We ran PBEsol on GeSi2 in No. 12 (uniaxially strained by +1.2% along [100]) and found that its mean atomic volume is 21 Å³ per atom.

When ZrTiN2 in P4/mmm (+0.5% biaxial strain in the (110) plane) is calculated with PBE, the mean atomic volume is 11 Å³ per atom.

We ran r2SCAN on SnNiLaH2 in No. 194 (uniaxially strained by +3% along [0001]) and found that its mean atomic volume is 15 Å³ per atom.

In the lab, unstrained TiSi2 (Fddd) shows a volume of 14.14 Å³/atom (diffraction). When C54-TiSi2 (uniaxially strained by +2% along [010]) is calculated with PET-OMat-S (machine-learned potential), the mean atomic volume is 14 Å³ per atom.

We ran PET-OMat-S (machine-learned potential) on VTl3Se4 in No. 217 and found that its mean atomic volume is 31 Å³ per atom.

When Pt6CoFe in No. 99 is calculated with SevenNet-l3i5 (machine-learned potential), the mean atomic volume is 15 Å³ per atom.

We ran SevenNet-0+D3(BJ) (machine-learned potential) on HgLi2GeO4 in No. 20 (uniaxially strained by +1.5% along [010]) and found that its mean atomic volume is 13 Å³ per atom.

In the lab, WO3 (P6/mmm) shows a volume of 14.99 Å³/atom (diffraction). When hexagonal WO3 in No. 191 is calculated with PET-OMAD-S (machine-learned potential), the mean atomic volume is 15 Å³ per atom.

As measured, SiC (27-layer polytype, R3m) at ambient pressure has a volume of 10.34 Å³/atom (diffraction). When SiC in P3m1 (at 1.5 GPa) is calculated with PET-MAD-S 1.6 (machine-learned potential), the mean atomic volume is 10 Å³ per atom.

We ran r2SCAN on In4P3Sb in No. 8 and found that its mean atomic volume is 28 Å³ per atom.

When AlIn7P6Sb2 in No. 6 is calculated with PBEsol, the mean atomic volume is 27 Å³ per atom.

We ran PBEsol on TiHfN in No. 65 and found that its mean atomic volume is 14 Å³ per atom.

When GaN (P63mc) is measured, the volume is 11.52 Å³/atom (diffraction). We ran CHGNet 0.3.0 (machine-learned potential) on zinc-blende GaN in No. 216 and found that its mean atomic volume is 12 Å³ per atom.

We ran MACE-MPA-0 (machine-learned potential) on AlFeBi2O6 in No. 146 and found that its mean atomic volume is 12 Å³ per atom.

When MoWNb2O8 in No. 12 ((100) plane strained biaxially by +1.6%) is calculated with PBE, the mean atomic volume is 12 Å³ per atom.

In experiments on GaAgTe2 (I-42d), the volume is 29.51 Å³/atom (diffraction). When chalcopyrite GaAgTe2 is calculated with MACE-MPA-0 (machine-learned potential), the mean atomic volume is 32 Å³ per atom.

We ran GFN1-xTB (tight binding) on TlGa2AlP4 in Cm (at 1.5 GPa) and found that its mean atomic volume is 24 Å³ per atom.

We ran PBEsol on W3TeO12 in Cm (at 5 GPa) and found that its mean atomic volume is 13 Å³ per atom.

When VZrC2 in No. 12 (uniaxially strained by +1.6% along [100]) is calculated with PBE, the mean atomic volume is 11 Å³ per atom.

We ran PBE on TiPt6Si2 in No. 174 ((0001) plane strained biaxially by -2%) and found that its mean atomic volume is 15 Å³ per atom.

We ran PET-OMAD-S (machine-learned potential) on Zr5Hf3N8 in No. 187 (uniaxially strained by +1.5% along [0001]) and found that its mean atomic volume is 12 Å³ per atom.

When Ga3Al3N5P in Cm is calculated with PBE+D4, the mean atomic volume is 12 Å³ per atom.

We ran PBE on Fe3Ru3La2Si4 in No. 10 (uniaxially strained by -1.5% along [010]) and found that its mean atomic volume is 16 Å³ per atom.

When AuCoTaLa in No. 38 is calculated with MACE-MPA-0 (machine-learned potential), the mean atomic volume is 21 Å³ per atom.

We ran PBEsol on Al2GaInN4 in No. 156 ((11-20) plane strained biaxially by -1%) and found that its mean atomic volume is 12 Å³ per atom.

We ran PBEsol on Pd2BaAs2 in No. 139 (initially C2/m) and found that its mean atomic volume is 20 Å³ per atom.

We ran PET-OMAD-S (machine-learned potential) on VMoTi2Si4 in No. 25 ((010) plane strained biaxially by -3%) and found that its mean atomic volume is 13 Å³ per atom.

In experiments on AuAl2 (Fm-3m) at ambient pressure, the volume is 18.00 Å³/atom (diffraction). When purple plague (AuAl2) in Fm-3m (at 20 GPa) is calculated with MACE-MPA-0 (machine-learned potential), the mean atomic volume is 16 Å³ per atom.

We ran PBE on Zn5Mg3O8 in No. 6 and found that its mean atomic volume is 12 Å³ per atom.

In experiments on SnMnO3 (R-3), the volume is 12.02 Å³/atom (diffraction). We ran PET-OMat-S (machine-learned potential) on LiNbO3-type SnMnO3 and found that its mean atomic volume is 12 Å³ per atom.

We ran PBE on Sn4FeEr in No. 51 and found that its mean atomic volume is 24 Å³ per atom.

When Na4AgCl5 in No. 71 ((001) plane strained biaxially by -1.5%) is calculated with CHGNet 0.3.0 (machine-learned potential), the mean atomic volume is 22 Å³ per atom.